DFT results

When GaIn2N3 in P3m1 is calculated with DFT (PBEsol), the formation energy per atom is -0.13 eV per atom. When NiCu7In4 in P-3m1, trigonal (pressure: 16 GPa) is calculated with revTPSS, the density of states N(E) averaged over approximately E_F ± 0.4 eV is 0.243 states/eV per atom. When zinc tin nitride in P3m1, trigonal is calculated with DFT (PBEsol), the formation energy per atom is 0.04 eV per atom. When calcium selenide in Fm-3m, cubic (at the lattice parameters of CaS) is calculated with revPBE, the calculated E_g (direct) is 2.855 eV. Experiment gives unstrained CaSe (NaCl structure, Fm-3m) a smallest direct gap of 4.9 eV (2 K, at X). We ran MACE-MPA-0+D3(BJ) (machine-learned potential) on HfZr2O6 in I4/mmm, tetragonal and found that its formation energy per atom is -3.60 eV per atom. When trigonal cesium antimony bromide (uniaxial [1-100] strain of +2%) is calculated with DFT (PBE), the cell volume per atom is 41.3 Å^3/atom. When unstrained Cs3Sb2Br9 (P-3m1) is measured, the volume is 37.80 Å³/atom (diffraction). We ran DFT (LDA) on PdPtGe in Amm2, orthorhombic and found that its density of states N(E) averaged over approximately E_F ± 0.2 eV is 0.243 states/eV per atom. When TaW3S8 in Cm, monoclinic (-1% (100) biaxial strain) is calculated with GFN1-xTB (tight binding), the density of states N(E) averaged over approximately E_F ± 0.4 eV is 0.338 states/eV per atom, the E_strain is 2.315 meV/atom and the half-trace of the in-plane stress tensor (compression negative) is -2.349 GPa. When ordered Sn0.25Si0.75O2 in C2/m, monoclinic ((100)-plane biaxial strain: +1%, cell clamped out of plane) is calculated with GLLB-SC, the orientationally averaged effective hole mass (harmonic average) is 1.598 m0. When KNbS3 in R3m, rhombohedral is calculated with DFT (PBE) (remark: doubtful: the gap is so narrow that the bands may be inverted), the orientationally averaged effective hole mass (harmonic average) is 0.647 m0. When zinc sulphide in P63mc, hexagonal (+3% (0001) biaxial strain) is calculated with MACE-MPA-0 (machine-learned potential), the E_strain is 15.77 meV/atom and the half-trace of the in-plane stress tensor (compression negative) is 3.955 GPa. When GeSb2Se2Te2 in R-3m, rhombohedral is calculated with DFT (PBE), the density of states N(E) averaged over approximately E_F ± 0.2 eV is 0.418 states/eV per atom. When Cs6VSiF14 in Cmmm, orthorhombic is calculated with DFT (r2SCAN), the total magnetic moment per atom is 0.05 μB per atom. When a sheet of NaNbCl6 (+1.5% biaxial strain in its plane) is calculated with HSE06@PBE, the CBM depth below vacuum is 4.66 eV. When LiPt2 in Fd-3m is calculated with DFT (r2SCAN), the cell volume per atom is 16.7 Å^3/atom. Measurements on LiPt2 (Fd-3m) find a volume of 18.29 Å³/atom (diffraction). We ran r²SCAN+rVV10 on GdFe2Si2 in I4/mmm, tetragonal (at the lattice parameters of GdRu2Si2) and found that its density of states N(E) averaged over approximately E_F ± 0.2 eV is 0.813 states/eV per atom, its spin polarisation near the Fermi level is -39.75 % and its maximum local spin moment is 6.806 Bohr magnetons. We ran DFT (PBEsol) on BaPbZr2O6 in P4/mmm, tetragonal and found that its cell volume per atom is 14.5 Å^3/atom. When Zn2Sn3O8 in C2/m is calculated with PBE+D3(BJ), the calculated E_g (direct) is 1.166 eV. When MnFeCoNi in Pmm2, orthorhombic is calculated with MEAM (force field), the cell volume per atom is 11.5 Å^3/atom. We ran PET-OMAD-S (machine-learned potential) on Ba2Sb in I4/mmm, tetragonal and found that its cell volume per atom is 41.2 Å^3/atom. When a nanosheet of Bi3Sb3SeS2Te6 (biaxial strain ε_∥ = -1.6%) is calculated with PBE+D3(BJ), the E_strain is 4.152 meV/atom and the mean normal membrane stress (tension positive) is -1.389 N/m. When CdSn3O4 in P4/mmm, tetragonal is calculated with DFT (PBE), the a is 3.547 angstrom and the calculated density is 6.778 g/cm^3. When MgZnO2 in R-3m (+1% uniaxial strain along [11-20]) is calculated with MACE-MPA-0 (machine-learned potential) (remark: without LO-TO splitting), the ω_max(Γ) is 541 cm-1. When rutile tin dioxide is calculated with SevenNet-0 (machine-learned potential), the bulk modulus B is 168 GPa. Measurements on it find a bulk modulus of 205 GPa.